At the rev-vdW-DF2 level, alpha-germanium selenide in Pnma, No. 62 shows a cell volume per atom of 24 A^3/atom. As measured, it has a volume of 22.91 Å³/atom (diffraction). At the TPSS level, monoclinic InAu7O4 in C2/m, No. 12 (+3% biaxial strain in the (100) plane) shows a computed direct gap E_g,dir of 0.707 eV. At the DFT-LDA level, BN in P-6m2 shows an incompressibility of 146 GPa. In the lab, BN (zinc blende, F-43m) shows a bulk modulus of 400 GPa (300 K, adiabatic, derived from elastic constants). At the DFT (PBEsol) level, orthorhombic TaNb3As2P2 in Pmm2, No. 25 (-2.4% biaxial strain in the (001) plane) shows a cell volume per atom of 16 A^3/atom. At the PBEsol+D3 level, monoclinic ordered GaP0.25As0.75 in Pm, No. 6 (at 1 GPa) shows a computed direct gap E_g,dir of 0.802 eV. Experimentally, GaP0.25As0.75 (alloy, F-43m) has a band gap of 1.72 eV (film, photoluminescence). According to DFT (PBE), rhombohedral ordered GeS0.5Se0.5 in R-3m, No. 166 (at 4 GPa) has a cell volume per atom of 20 A^3/atom. According to DFT (PBEsol), hexagonal Li6ZnS4 in P6_3mc, No. 186 has a min. optical phonon freq. at Γ (imag. as negative) of 81.58 1/cm. At the PET-OMAD-S+D3(BJ) (machine-learned potential) level, tetragonal RbMg2AsSe in I-4m2, No. 119 shows a cell volume per atom of 31 A^3/atom. At the DFT (PBE) level, T-lanthanum cuprate in I4/mmm, No. 139 shows a density of states N(E) averaged over approximately E_F ± 0.2 eV of 0.181 states/eV per atom. At the DFT (PBE) level, NiAs-type chromium arsenide in P6_3/mmc, No. 194 shows a net spin moment of 1.2 Bohr magnetons per atom. In experiments on CrAs (zincblende, F-43m), the saturation moment per atom is 1.5 μB (film, 300 K, epitaxial on GaAs(001), field in plane, SQUID magnetometry). At the DFT (PBE) level, ZrPdSn in F-43m (+1.5% biaxial strain in the (111) plane, other dimensions held) shows a mean distance to the closest neighbouring atom of 2.775 Å, a min. Sn–1NN distance of 2.779 Å and a longest Sn bond length in the first coordination shell of 2.800 Å. At the DFT (PBEsol) level, rhombohedral magnesium metasilicate in R32, No. 155 shows a ΔE_f of -2.8 eV per atom. As measured, MgSiO3 (orthoenstatite, Pbca) has a formation enthalpy of -3.2052 eV/atom (298 K, calorimetry).